We ran PBEsol on Cr2Cu5Ni (I4/mmm) (on the lattice of Cr2Co5Ni) and found that its magnetic moment is 1.00 μB per atom. When Ni3Fe3Cu2 (Cmmm) is calculated with r2SCAN, the magnetic moment is 1.36 μB per atom. When FePt2Ga (I4/mmm) is calculated with vdW-DF-C09, the magnetic moment is 0.82 μB per atom. When MgTi3Fe4 (R-3m) is calculated with rMS-RPBEl (remark: doubtful), the magnetic moment is 0.45 μB per atom. When MoPO5 (C2/c) (at 2 GPa) is calculated with N12, the magnetic moment is 0.14 μB per atom. When UGeSe (I4/mmm) (+1.5% uniaxial strain along [001]) is calculated with PBEsol, the magnetic moment is 0.63 μB per atom. When NbFePd4 (Cmmm) is calculated with HSE06, the magnetic moment is 0.00 μB per atom. We ran HSE06 on TaCo2 (Fd-3m) (-1.5% biaxial strain in the (001) plane) and found that its magnetic moment is 1.01 μB per atom. We ran TM on Fe4Cd3Ge (P4/mmm) (on the lattice of Fe4Al3Ge) and found that its magnetic moment is 0.65 μB per atom. We ran LDA (VWN) on Fe5Co3PtNi (P4mm) and found that its magnetic moment is 1.91 μB per atom. When uranium(V,VI) oxide (Cmmm) (started as C222) is calculated with rVV10+U, the magnetic moment is 0.18 μB per atom. When Fe5Si (P-62m) (+1% biaxial strain in the (0001) plane) is calculated with OFR2, the magnetic moment is 0.82 μB per atom. When MnGa2S2Se2 (P1) is calculated with PBEsol+SOC, the magnetic moment is 0.71 μB per atom. When MnAl2 (P4/mmm) is calculated with WC, the magnetic moment is 0.42 μB per atom. In experiments on PuSb (Fm-3m), the saturation moment per atom is 0.34 μB (single crystal, 5 K, SQUID magnetization). We ran PBEsol+SOC on rock-salt plutonium antimonide and found that its magnetic moment is 2.33 μB per atom. We ran rVV10 on VHf2SeS5 (Cm) (at 3 GPa) and found that its magnetic moment is 0.12 μB per atom. When MgV3O8 (C2/m) is calculated with PBEsol, the magnetic moment is 0.08 μB per atom. We ran PBEsol on CaFeOTe (P21/m) (+2% biaxial strain in the (001) plane) and found that its magnetic moment is 0.00 μB per atom. We ran SOGGA on RuCoPtAl (F-43m) and found that its magnetic moment is 0.40 μB per atom. Experimentally, Mn2RuGa (C1b, F-43m) has a saturation moment per atom of 0.1 μB (cubic film). We ran r2SCAN on Mn2RuGa (P4/mmm) (at 2 GPa) and found that its magnetic moment is 0.00 μB per atom. We ran AM05 on LiMgCoPb (F-43m) (remark: doubtful) and found that its magnetic moment is 0.05 μB per atom. When MgV4Co5 (P4/mmm) is calculated with MS0, the magnetic moment is 0.73 μB per atom. We ran HLE16 on CdCrF6 (R-3) and found that its magnetic moment is 0.25 μB per atom. When NiPt4Ag3 (P3m1) is calculated with MS-B86bl (remark: doubtful), the magnetic moment is 0.17 μB per atom. When TiCo7 (P-6m2) (-1.5% biaxial strain in the (0001) plane) is calculated with v2-sregTM (remark: doubtful), the magnetic moment is 1.08 μB per atom. When CoPd5 (R32) is calculated with BLYP, the magnetic moment is 0.61 μB per atom. We ran PBEsol on Fe10CoPd (C2/m) (+1% uniaxial strain along [010]) and found that its magnetic moment is 2.26 μB per atom. We ran HISS on HfFeCd4 (F-43m) (remark: not the ground state) and found that its magnetic moment is 0.25 μB per atom. When CoGeF4 (C2/c) (at 3 GPa) is calculated with HSE06, the magnetic moment is 0.50 μB per atom. We ran HSE06 on Mn2Fe3Co2Ni3 (P4/mmm) and found that its magnetic moment is 2.19 μB per atom. We ran PBEsol on Fe3Cd2B2 (Cmmm) and found that its magnetic moment is 0.60 μB per atom. When MnIrPt6 (I4/mmm) is calculated with v2-sregTM, the magnetic moment is 0.00 μB per atom.